First-principles data

According to HSE06, BaMnP (P4/nmm) (remark: doubtful: it relaxed to a cell whose proportions differ from the given one's by over 8%) has a formation energy of -0.81 eV/atom.

At the PBEsol level, HfSnSi2O7 (C2, No. 5) (remark: doubtful) shows a hole mass (harmonic mean over directions) of 2.035 m_e.

At the PBEsol level, Cs2SbO3F (I4mm, No. 107) (remark: without LO-TO splitting) shows a highest zone-center phonon of 688 cm-1.

At the optB88-vdW level, PbMnSeTe (P4mm, No. 99) (remark: not the ground state; doubtful: it includes the strain energy of another functional's geometry) shows a formation energy of -0.24 eV/atom.

According to HSE06, Rb2CaCl2Br2 (I4/mmm) has a formation energy of -2.21 eV/atom.

According to r2SCAN, ZnHg3MgTe5 (R3m, No. 160) (at a pressure of 3 GPa) has a lowest optical phonon at the zone centre (negative if imaginary) of 12.00 cm⁻¹.

According to PET-OMAD-S (machine-learned potential), Ru5Ta2W (Fmm2, No. 42) (remark: without LO-TO splitting) has a highest zone-center phonon of 253 cm-1.

At the r2SCAN level, CGe2Si5 (P3m1, No. 156) (sheared by +2.25% between the [11-20] and [1-100] axes) shows a density of states within about 0.2 eV of the Fermi level of 0.058 states/eV per atom, an energy relative to the unstrained cell of 1.901 meV/atom and a shear stress of 1.446 GPa.

At the HSE12 level, hexagonal diamond silicon (ε_[0001] = +0.5%, uniaxial) shows a computed band gap of 1.25 eV. In the lab, unstrained Si (4-layer polytype, P63/mmc) shows a band gap of 1.2 eV (optical transmission).

At the r2SCAN level, LuCsSSe (R3m, No. 160) shows a formation energy of -2.01 eV/atom.

According to HSE06, ZnAuNiSr (R3m, No. 160) (remark: without LO-TO splitting) has a highest zone-center phonon of 201 cm-1.

According to r2SCAN, AgAlO2 (P63/mmc) (remark: without LO-TO splitting) has a highest zone-center phonon of 807 cm-1. Measurements on AgAlO2 (3-layer polytype, R-3m) find a highest zone-centre phonon of 711 cm⁻¹ (powder, Raman).

At the PBEsol level, K2AlTlTe4 (I-42m) shows a formation energy of -0.63 eV/atom.

According to MS2, CuSr2Ba (P4mm, No. 99) has a density of states within about 0.2 eV of the Fermi level of 1.044 states/eV per atom.

At the r2SCAN level, BiCa2Br (R-3m, No. 166) (ε_[0001] = +1%, uniaxial) (remark: without LO-TO splitting) shows a highest zone-center phonon of 201 cm-1.

According to r2SCAN, YRu2Sb2 (I4/mmm) has a formation energy of -0.47 eV/atom.

At the PBEsol level, Zr3BN (R-3) shows a resistivity at 300 K of 93.8 μΩ cm.

According to HSE12s, CdFeRhSc (I-4m2, No. 119) (remark: doubtful: it relaxed to a cell whose proportions differ from the given one's by over 8%) has a computed band gap of 0.00 eV.

At the rVV10 level, AlRhI6 (C2, No. 5) shows a bulk modulus of 20 GPa.

According to PBEsol, cubic perovskite yttrium orthoaluminate (Pm-3m, No. 221) has a volume of 9.9 Å³/atom. As measured, YAlO3 (P63/mmc) has a volume of 12.34 Å³/atom (diffraction).

At the LDA level, CuAg2Mg (I4/mmm, No. 139) (biaxial ε_∥ = -1.2%, (110) plane) shows a volume of 14.9 Å³/atom.

According to PET-OMat-S (machine-learned potential), MgBa2S2Br2 (I4/mmm, No. 139) has a lowest optical phonon at the zone centre (negative if imaginary) of 44.92 cm⁻¹.

According to PBEsol, MnP-type cobalt monophosphide has a volume of 11.1 Å³/atom. Experimentally, CoP (Pnma) has a volume of 11.66 Å³/atom (diffraction).

According to LDA, Sc2GaAlN4 (C2/m) (remark: doubtful) has an electron effective mass of 0.44 m_e.

According to r2SCAN, Nb3C2 (R-3c, No. 167) has a density of 7.727 g/cm³, a mean distance to the nearest neighbour of 2.172 Å, a lattice constant a of 5.475 Å, a lattice constant c of 15.04 Å and a mean distance from the Nb site to its 4 nearest neighbours of 2.207 Å.

According to PBEsol, PbSn2Si (P-6m2, No. 187) (uniaxial strain ∥ [0001]: -3%, transverse dimensions constant) has a lowest optical phonon at the zone centre (negative if imaginary) of 12.87 cm⁻¹.

According to PBEsol, Be4NaAs3 (R-3m, No. 166) has a computed band gap of 0.37 eV.

According to r2SCAN+D3(BJ), NaKCsAs (P-3m1, No. 164) (remark: doubtful: it includes the strain energy of another functional's geometry) has a formation energy of -0.50 eV/atom.

According to PBEsol+DMFT, Mo2Si (I4/mcm, No. 140) (sheared by +5.4% between the [100] and [001] axes) has a largest lasting moment of a d shell in the paramagnet of 0.116 μB, a largest instantaneous moment of a d shell of 1.766 μB and a mass enhancement of the quasiparticles of 1.120.

According to HSE06, CdCaK2Sb2 (P-4m2, No. 115) (uniaxial strain ∥ [100]: +2.4%, transverse dimensions constant) has a computed band gap of 1.19 eV.

According to r2SCAN, Pd2KP2 (I4/mmm, No. 139) has a density of 4.853 g/cm³, a mean distance to the nearest neighbour of 2.611 Å, a lattice constant a of 4.186 Å, a lattice constant c of 12.26 Å and a mean distance from the Pd site to its 4 nearest neighbours of 2.380 Å.

At the LAK level, RhIrBaP2 (I-4m2, No. 119) shows a formation energy of -1.01 eV/atom.